Computed values

Y2Mn2O7 [Fd-3m]; r2SCAN+U; maximum local magnetic moment: 2.71 Bohr magnetons; spontaneous magnetization: 0.57 T; energy change from FM to the most stable non-FM ordering: 5 meV per magnetic atom [experiment: saturation moment per atom 0.4818 μB (powder, 5 K, magnetization versus field)]
Dy6Ni17Si6 [Fm-3m]; r2SCAN (remark: 4f moments left out); maximum local magnetic moment: 0.52 Bohr magnetons; spontaneous magnetization: 0.06 T; absolute value of the spin polarization at E_F: 7 %
BaMn3Ti18O38 [R-3]; r2SCAN+U (remark: the magnetic order is undecided); maximum local magnetic moment: 4.29 Bohr magnetons; spontaneous magnetization: 0.19 T; energy change from FM to the most stable non-FM ordering: -4 meV per magnetic atom
Ac5Ge3 [P63/mcm]; r2SCAN+rVV10 (remark: the magnetic order is undecided); maximum local magnetic moment: 0.07 Bohr magnetons; spontaneous magnetization: 0.03 T; absolute value of the spin polarization at E_F: 37 %; energy change from FM to the most stable non-FM ordering: 2 meV per magnetic atom
Ge31MoAsTe7Se24 [Cm]; r2SCAN+rVV10 (remark: the magnetic order is undecided); maximum local magnetic moment: 2.05 Bohr magnetons; spontaneous magnetization: 0.02 T; energy change from FM to the most stable non-FM ordering: 0.0 meV per magnetic atom
Ti7Cl16 [P21/c]; r2SCAN+U; maximum local magnetic moment: 1.56 Bohr magnetons; spontaneous magnetization: 0.00 T
Nb5Au2Zn [P4/mmm]; r2SCAN (remark: the magnetic order is undecided); maximum local magnetic moment: 0.27 Bohr magnetons; spontaneous magnetization: 0.04 T; absolute value of the spin polarization at E_F: 16 %; energy change from FM to the most stable non-FM ordering: 4 meV per magnetic atom
Sr3Y8CrF32 [Cm]; r2SCAN0 (remark: the magnetic order is undecided); maximum local magnetic moment: 3.11 Bohr magnetons
Na8GdGa6Ge5O24(CH4)(BH4) [P2]; r2SCAN (remark: the magnetic order is undecided); maximum local magnetic moment: 6.80 Bohr magnetons; spontaneous magnetization: 0.10 T; energy change from FM to the most stable non-FM ordering: 0.0 meV per magnetic atom
CsCu3O4 [Cmmm]; r2SCAN; maximum local magnetic moment: 0.28 Bohr magnetons; spontaneous magnetization: 0.00 T; absolute value of the spin polarization at E_F: 0.00 %
Ba8V7O22 [C2/m]; r2SCAN+U (remark: the magnetic order is undecided); maximum local magnetic moment: 1.52 Bohr magnetons; spontaneous magnetization: 0.15 T; energy change from FM to the most stable non-FM ordering: 1 meV per magnetic atom
Ni3Pt5 [Cmmm]; r2SCAN; maximum local magnetic moment: 1.06 Bohr magnetons; spontaneous magnetization: 0.49 T; absolute value of the spin polarization at E_F: 53 %; energy change from FM to the most stable non-FM ordering: 30 meV per magnetic atom
TiCuBi [P4/nmm]; r2SCAN (remark: the magnetic order is undecided); maximum local magnetic moment: 0.26 Bohr magnetons; spontaneous magnetization: 0.00 T; absolute value of the spin polarization at E_F: 0.00 %; energy change from FM to the most stable non-FM ordering: -1 meV per magnetic atom
Mn4Ir7Ge6 [Im-3m]; r2SCAN (remark: the magnetic order is undecided); maximum local magnetic moment: 4.19 Bohr magnetons; spontaneous magnetization: 0.83 T; absolute value of the spin polarization at E_F: 36 %; energy change from FM to the most stable non-FM ordering: 4 meV per magnetic atom [experiment: ordered moment 4.11 μB (for Mn, 10 K, neutron powder diffraction)]
CsTi18Ru2Bi8O [P-3m1]; r2SCAN+rVV10 (remark: the magnetic order is undecided); maximum local magnetic moment: 0.39 Bohr magnetons; spontaneous magnetization: 0.00 T; absolute value of the spin polarization at E_F: 0.00 %; energy change from FM to the most stable non-FM ordering: -1 meV per magnetic atom
Cs9K3Fe2W4O24 [P-3m1]; r2SCAN+U; maximum local magnetic moment: 1.42 Bohr magnetons; spontaneous magnetization: 0.00 T; energy change from FM to the most stable non-FM ordering: -1 meV per magnetic atom